- w-BN [P6₃mc], -3% strain applied along the [112̄0] axis: r²SCAN theoretical smallest direct gap 8.647 eV [expt.: BN (hexagonal (layered), P63/mmc): smallest direct gap 6.42 eV (film, 300 K, photocurrent excitation spectroscopy)]
- LaMn4Co3O12 [Im-3]: PBE+U maximum local spin moment 3.760 μ_B
- AlNbO₄ [P4̄m2]: optB86b-vdW (remark: doubtful) CBM effective mass 0.70 m0
- ordered Ag₂Sb₀.₅As₀.₅ [P4mm], +3% strain applied along the [100] axis: PET-OMat-S (machine-learned potential) elastic strain energy 2.378 meV atom⁻¹, σ_uniaxial (tensile > 0) 1.318 GPa
- C₂NbSi [P6₃mc], P = 20 GPa: optB88-vdW average volume per atom 11.6 Å^3/atom
- low kalsilite (AlKO₄Si), -1% (0001) biaxial strain: HSE06@PBE theoretical smallest direct gap 6.498 eV
- ScAl3N4 [Cm]: PBE0 theoretical smallest direct gap 5.793 eV
- NiAs-type STi, ε_biax = +2.25% in the (0001) plane, all other strains zero: PBE lowest zone-center optical phonon frequency (negative if imaginary) 224.7 1/cm
- Co₄LiScSe₈ [F4̄3m]: PET-OMat-S (machine-learned potential) bulk modulus B0 70 GPa
- Li₂Rh₄ScV [R3̄m]: PET-OMat-S (machine-learned potential) C44 51.07 GPa
- rock-salt ClNa [Fm3̄m]: PBE+SOC average volume per atom 23.3 Å^3/atom [expt.: volume 21.99 Å³/atom (293 K, diffraction)]
- IInMgSe₂ [P2/m]: PET-MAD-S 1.6 (machine-learned potential) average volume per atom 29.0 Å^3/atom
- NbO₄W [Cmmm]: PBEsol distance from W to its farthest first-shell neighbor 2.034 Å
- AsCdClMn [R3m]: PET-OMat-S (machine-learned potential) (remark: not the ground state) bulk modulus B0 32 GPa
- CGe [Cm]: LAK theoretical band gap 0.00 eV
- CoF₇K₂Mn [Imma]: r²SCAN maximum local spin moment 4.400 μ_B
- InBaH3 [Pm-3m], on the lattice of LiBaH3: SevenNet-0 (machine-learned potential) (remark: without LO-TO splitting) highest phonon wavenumber at q = 0 (without LO–TO splitting) 545 1/cm
- In3P2As [P3m1]: PBE (remark: without LO-TO splitting) highest phonon wavenumber at q = 0 (without LO–TO splitting) 306 1/cm
- Ge₂InTaTe₈ [Cm], +1.5% strain applied along the [010] axis: PBE+D3(BJ) average volume per atom 28.4 Å^3/atom
- alpha-P₂Zn₃, -3% (100) biaxial strain: PET-OMat-S (machine-learned potential) average volume per atom 18.1 Å^3/atom [expt.: unstrained P2Zn3 (P42/nmc): volume 18.59 Å³/atom (diffraction)]
- O₄SiZr [P2₁/c]: PBEsol mean Si-site bond distance (CN = 6) 1.820 Å
- C15 CaPd₂, P = 6 GPa: SevenNet-l3i5 (machine-learned potential) average volume per atom 18.4 Å^3/atom
- L12 Fe3Pd [Pm-3m], no spin: PBEsol (remark: doubtful) energy difference E − E(FM start) 215.6 meV per Fe atom
- BiNaS₂ [R3̄m], -0.8% (0001) biaxial strain: r2SCAN+D3(BJ) CBM effective mass 0.27 m0
- Ga7AlP2As6 [R3]: HSE06 theoretical band gap 0.30 eV
- AgCa₂Ge [Amm2]: LAK (remark: doubtful: it includes the strain energy of another functional's geometry) ΔEf -0.34 eV per atom
- C₃NTi₂W₂ [Fmm2]: PBE ΔEf -0.33 eV per atom
- In3Ag5O4 [C2/m], at 4 GPa: PBE lattice constant a 11.09 Å, b-axis length 7.799 Å, c 6.122 Å, density ρ 6.992 g/cm³, average nearest-neighbor distance ⟨dNN⟩ 2.111 Å, shortest bond length from In to its first coordination sphere 2.191 Å
- LiI [Fm-3m], at 2 GPa: PET-OMat-S (machine-learned potential) (remark: without LO-TO splitting) highest phonon wavenumber at q = 0 (without LO–TO splitting) 172 1/cm [expt.: LiI (Fm-3m): highest zone-centre phonon 144 cm⁻¹ (film, far-infrared transmission)]
- Ni₄Re [I4/m]: MACE-MPA-0 (machine-learned potential) average volume per atom 11.7 Å^3/atom
- AlAuSe₂ [P3m1]: PBEsol DOS near EF (about ±0.2 eV) 0.255 states/eV per atom, average Fermi velocity 2.472 10⁵ m/s
- Ga₂Y [P6/mmm], +1.5% strain applied along the [0001] axis: LDA DOS near EF (about ±0.2 eV) 0.409 states/eV per atom, average Fermi velocity 6.407 10⁵ m/s, elastic strain energy 0.648 meV atom⁻¹, σ_uniaxial (tensile > 0) 1.140 GPa